First-principles data

Within WC, lithium indium selenide (#33) (-2% equibiaxial strain in (010)) is found to have an atomic volume of 26 Å³ per atom. Within PBE, NaBiO<sub>2</sub> (#15) is found to have an atomic volume of 16 Å³ per atom. Experimentally, NaBiO2 (C2/c) has a volume of 15.60 Å³/atom (diffraction). Within SevenNet-l3i5 (machine-learned potential), cubic perovskite ScRh<sub>3</sub>B is found to have an atomic volume of 14 Å³ per atom. As measured, ScRh3B (Pm-3m) has a volume of 13.56 Å³/atom (diffraction). Within PET-OMat-S (machine-learned potential), rock-salt mercuric telluride (#225) is found to have an atomic volume of 29 Å³ per atom. In the lab, HgTe (F-43m) shows a volume of 34.01 Å³/atom (diffraction). Within PET-OMat-S (machine-learned potential), Gd2CuO4 (I4/mmm) is found to have an atomic volume of 13 Å³ per atom. Experimentally, it has a volume of 12.75 Å³/atom (diffraction). Co<sub>3</sub>Fe (#123) was studied in EAM (force field) (remark: not the ground state), where its atomic volume equals 11 Å³ per atom. HgZn2O3 (R3) (+3.6% biaxial strain in the (0001) plane) was studied in PBEsol, where its atomic volume equals 14 Å³ per atom. Li<sub>2</sub>Si (#166) (-1% uniaxial deformation along [0001]) was studied in PBEsol, where its atomic volume equals 16 Å³ per atom.